Calculated properties

Task: estimate the GGA-PBE result for NbSe2Br2 (C2/m, No. 12) (remark: doubtful).
Answer: conduction-band effective mass 0.55 m0

When Fe0.5Co0.5 (alloy) is measured, the ordered moment is 2.9 μB (for Fe, neutron diffraction).
Q: What does r²SCAN give for CoFe (Cmm2, No. 35)?
A: The D(EF) is 0.619 states/eV per atom, the spin polarization around the Fermi energy is -61.71 % and the largest on-site spin moment is 2.773 Bohr magnetons.

Q: What does PW91 give for Cs5RbBr6 (P2/m) (-2.4% uniaxial strain along [100])?
A: The conduction-band effective mass is 0.33 m0.

Q: What does r2SCAN+rVV10 give for CaSe2 (I4/mmm, No. 139) (under uniaxial strain of +2% in the [001] direction)?
A: The cell volume per atom is 27 Å^3/atom.

Task: estimate the r²SCAN result for an atomically thin sheet of HfSnS4.
Answer: conduction band minimum below the vacuum level 6.2 eV

When BeBr2 (Ibam) is measured, the highest zone-centre phonon is 585 cm⁻¹ (powder, Raman spectroscopy).
Q: What does PET-OMAD-S+D3(BJ) (machine-learned potential) give for BeBr2 (Ibam) (remark: without LO-TO splitting)?
A: The top zone-centre optical mode is 604 cm^-1.

Task: estimate the MACE-MPA-0 (machine-learned potential) result for Ba2TiPbO6 (Amm2, No. 38) ((001) biaxial strain, ε = +1.5%).
Answer: strain energy 4.196 meV atom⁻¹ and average in-plane stress (tensile positive) 2.848 GPa

Task: estimate the GGA-PBE result for NiAu2InSn (P3m1, No. 156).
Answer: cell volume per atom 21 Å^3/atom

Task: estimate the r²SCAN result for CuSiO3 (Pmn21, No. 31) (remark: doubtful: it relaxed to a cell whose proportions differ from the given one's by over 8%).
Answer: enthalpy of formation -1.8 eV atom⁻¹

Q: What does GGA-PBEsol give for BSbGaAl2As5 (R3m, No. 160)?
A: The calculated electronic band gap is 0.0 eV.

Task: estimate the TPSS result for CaFe2TiO6 (R3, No. 146).
Answer: net spin moment 0.0 Bohr magnetons per atom

Task: estimate the r²SCAN result for Al2PAs (P3m1) (+2.4% shear strain between [0001] and [1-100]).
Answer: mean NN distance 2.398 Å, shortest P–X distance (X in the first shell) 2.382 Å and longest P–X distance (X = first-shell neighbor) 2.405 Å

Q: What does r²SCAN give for 3R-CuRhO2 (under uniaxial strain of -0.8% in the [1-100] direction)?
A: The strain energy is 0.422 meV atom⁻¹ and the σ_uniaxial (tensile > 0) is -1.275 GPa.

Task: estimate the GGA-PBE result for In2PSb (P3m1, No. 156).
Answer: volumetric mass density 5.078 g/cc, mean NN distance 2.661 Å, length of lattice vector a 4.438 Å, lattice parameter c 7.329 Å and average nearest-neighbor distance at the 4-coordinate Sb site 2.814 Å

Task: estimate the PET-OMat-S (machine-learned potential) result for SiSe2 (Pa-3, No. 205) (remark: doubtful: it includes the strain energy of another functional's geometry).
Answer: E − E(Ibam) 450.4 meV atom⁻¹

Q: What does optB86b-vdW give for MnFePd6 (P4/mmm) (on the lattice of MnFeNi6)?
A: The density of electronic states g(E) within roughly 0.2 eV on either side of the Fermi level is 0.777 states/eV per atom, the spin polarization around the Fermi energy is -7.71 % and the largest on-site spin moment is 3.236 Bohr magnetons.